bismuth orthosilicate (space group No. 220)
functional: DFT-r2SCAN
pressure coefficient of the highest-frequency mode: 4.3 cm-1/GPa
−∂ln ν/∂ln V for the topmost phonon mode: 0.28
lowest Grüneisen parameter among modes from 50 cm-1 upward: -0.5
K$_{0}$: 65 GPa

MgHgTe$_{2}$ (space group No. 156)
functional: r2SCAN+rVV10
pressure coefficient of the highest-frequency mode: 10.4 cm-1/GPa
−∂ln ν/∂ln V for the topmost phonon mode: 1.71
lowest Grüneisen parameter among modes from 50 cm-1 upward: 1.3
K$_{0}$: 40 GPa

BaAs2O6 (space group C2/c)
functional: DFT-r2SCAN
pressure coefficient of the highest-frequency mode: 5.2 cm-1/GPa
−∂ln ν/∂ln V for the topmost phonon mode: 0.37
lowest Grüneisen parameter among modes from 50 cm-1 upward: -0.6
K$_{0}$: 66 GPa

monazite-type BiPO4 (space group P21/c)
functional: DFT-r2SCAN
pressure coefficient of the highest-frequency mode: 3.9 cm-1/GPa
−∂ln ν/∂ln V for the topmost phonon mode: 0.38
K$_{0}$: 105 GPa
measured: bulk modulus 101 GPa (monazite-type monoclinic (phase II), 300 K, high-pressure powder XRD)